First-principles data

Task: estimate the GFN1-xTB (tight binding) result for ordered Ga0.75Al0.25P [P-4m2, tetragonal] (-0.75% isotropic strain within the (001) plane).
Answer: cell volume per atom 22.1 Å^3/atom

Q: What does PET-OMAD-S (machine-learned potential) give for ZrGe (zirconium monogermanide) [Cmcm, orthorhombic] (+3% isotropic strain within the (001) plane)?
A: The total energy per atom referenced to zero strain is 19.72 meV per atom and the average in-plane stress (tensile positive) is 5.347 GPa.

Task: estimate the DFT (r2SCAN) result for Ta2SbAsO10 [P-4, tetragonal].
Answer: density 6.657 g/cm^3, average nearest-neighbor distance 1.792 angstrom, a-axis lattice constant 6.738 angstrom, c lattice constant 3.948 angstrom, mean As–neighbor distance (4 nearest neighbors) 1.695 angstrom and mean Sb–neighbor distance (4 nearest neighbors) 1.850 angstrom

Task: estimate the DFT (PBEsol) result for ZnZr4Hf [P4/mmm, tetragonal].
Answer: density of states N(E) averaged over approximately E_F ± 0.2 eV 1.182 states/eV per atom, Hill shear modulus 32.80 GPa, aggregate Young's modulus Y (VRH) 88.90 GPa, elastic constant C11 147.4 GPa, elastic constant C12 60.22 GPa and elastic constant C13 95.23 GPa

Task: estimate the DFT (PBEsol) result for Ag2Sc2Sr3O5Se2 [I4/mmm, tetragonal].
Answer: cell volume per atom 16.6 Å^3/atom

Q: What does DFT (PBEsol) give for Mg6Ni3RhCo2 [Immm, orthorhombic]?
A: The cell volume per atom is 13.6 Å^3/atom.

Q: What does PET-OMat-S (machine-learned potential) give for HgCuAgSiTe4 [I-4, tetragonal]?
A: The Hill shear modulus is 16.46 GPa, the aggregate Young's modulus Y (VRH) is 43.72 GPa, the elastic constant C11 is 56.91 GPa, the elastic constant C12 is 35.34 GPa, the elastic constant C13 is 35.98 GPa and the elastic constant C33 is 53.07 GPa.

Q: What does HSEsol+SOC give for IrPdCuGa [F-43m] (-1% biaxial strain in the (001) plane)?
A: The calculated E_gap is 0.00 eV.

Q: What does DFT (PBEsol) give for VHf2 [P4/nmm, tetragonal]?
A: The density of states N(E) averaged over approximately E_F ± 0.4 eV is 1.263 states/eV per atom.

Task: estimate the DFT (PBEsol) result for NbFr2SeI4Cl [I4mm, tetragonal].
Answer: E_form -1.20 eV/atom

Task: estimate the SevenNet-0 (machine-learned potential) result for TaRbN2 [R-3m, rhombohedral].
Answer: frequency of the lowest Γ-point optical mode (negative values denote imaginary frequencies) -150.0 1/cm

Q: What does PET-OMAD-S (machine-learned potential) give for ordered Sc0.5Al0.5N [R3m, rhombohedral]?
A: The cell volume per atom is 12.3 Å^3/atom.

Task: estimate the DFT (r2SCAN) result for ZnCuLaMg [F-43m, cubic].
Answer: density of states N(E) averaged over approximately E_F ± 0.2 eV 0.495 states/eV per atom, average Fermi velocity 4.581 10⁵ m/s, Drude plasma energy ħω_p averaged over directions 3.436 eV and direction-averaged ρλ 20.70 10⁻¹⁶ Ω m²

Q: What does DD-PBE0 give for CaBaAsF [P4/nmm, tetragonal]?
A: The calculated minimum direct energy gap is 2.817 eV.

Q: What does optB86b-vdW give for Rh4Sb3AsSe4 [R3] (remark: doubtful: it includes the strain energy of another functional's geometry)?
A: The E_form is -0.54 eV/atom.

Task: estimate the DFT (PBEsol) result for alpha-zirconium monosilicide.
Answer: cell volume per atom 17.3 Å^3/atom
Experiment gives it a volume of 17.41 Å³/atom (diffraction).

Q: What does PET-OMat-S (machine-learned potential) give for PtScMg [I4mm, tetragonal]?
A: The Hill shear modulus is 35.28 GPa, the aggregate Young's modulus Y (VRH) is 91.94 GPa, the elastic constant C11 is 125.8 GPa, the elastic constant C12 is 85.60 GPa, the elastic constant C13 is 59.36 GPa and the elastic constant C33 is 79.36 GPa.

Q: What does DFT (r2SCAN) give for Rb2KRhF6 [Fm-3m]?
A: The cell volume per atom is 17.6 Å^3/atom.
Measurements on it find a volume of 17.48 Å³/atom (diffraction).

Q: What does hybrid DFT (HSE06) give for TaAu [P4/mmm] (remark: without LO-TO splitting)?
A: The highest optical phonon frequency at Γ is 146 1/cm.

Task: estimate the DFT-LDA result for Al2TiSi [I4/mmm, tetragonal].
Answer: density of states N(E) averaged over approximately E_F ± 0.2 eV 0.461 states/eV per atom, average Fermi velocity 3.662 10⁵ m/s, Drude plasma energy ħω_p averaged over directions 3.649 eV, intraband plasma frequency ω_p (E ∥ ab) 3.558 eV, intraband plasma frequency ω_p (E ∥ c) 3.824 eV and direction-averaged ρλ 15.21 10⁻¹⁶ Ω m²

Q: What does r²SCAN+rVV10 give for Cu3Au-type Pt3V (under uniaxial strain of -3% in the [001] direction)?
A: The cell volume per atom is 14.6 Å^3/atom.
When unstrained Pt3V (Pm-3m) is measured, the volume is 14.59 Å³/atom (diffraction).

Task: estimate the revPBE0+SOC result for InGa6As7 [R3m] (on the lattice of InGa6P7).
Answer: calculated E_gap 2.07 eV

Q: What does rVV10 give for Hf2SnS3Te3 [P3m1]?
A: The density of states N(E) averaged over approximately E_F ± 0.2 eV is 0.335 states/eV per atom.

Q: What does PET-OMat-S (machine-learned potential) give for ordered In0.6Ga0.2Al0.2P [Cm, monoclinic] (remark: without LO-TO splitting)?
A: The highest optical phonon frequency at Γ is 411 1/cm.

Q: What does DFT (PBEsol) give for DyKTe2 [R-3m, rhombohedral]?
A: The elastic constant C11 is 50.40 GPa, the elastic constant C12 is 15.89 GPa, the elastic constant C13 is 19.39 GPa, the elastic constant C33 is 45.08 GPa, the elastic constant C44 is 19.49 GPa and the Voigt-Reuss-Hill Poisson ratio ν_VRH is 0.268.

Q: What does EAM (force field) give for Al2PtNi [Fm-3m, cubic]?
A: The elastic constant C11 is 82.62 GPa, the elastic constant C12 is 126.1 GPa and the elastic constant C44 is 45.32 GPa.

Task: estimate the r²SCAN+D3(BJ) result for ordered Sr0.25Ca0.75S [P4/mmm, tetragonal] (under uniaxial strain of -0.75% in the [110] direction).
Answer: cell volume per atom 23.7 Å^3/atom

Q: What does PBEsol+DMFT give for Fe6TlGe [P4/mmm]?
A: The maximum PM-phase persistent d-shell moment is 2.213 μ_B and the largest instantaneous d-electron local moment is 2.543 μ_B.

Task: estimate the DFT (r2SCAN) result for ordered AlP0.625Sb0.375 [Pm, monoclinic].
Answer: calculated E_gap 0.76 eV

Q: What does r²SCAN-L give for AlCo2Ni [P4/mmm]?
A: The cell volume per atom is 11.3 Å^3/atom.

Task: estimate the DFT-LDA result for KCO3 (potassium peroxodicarbonate) [R-3c, rhombohedral].
Answer: density of states N(E) averaged over approximately E_F ± 0.2 eV 1.067 states/eV per atom

Q: What does DFT (PBEsol) give for ordered MgSe1.5S0.5 [Pm, monoclinic] (remark: doubtful: it relaxed to a cell whose proportions differ from the given one's by over 8%)?
A: The calculated E_gap is 0.00 eV.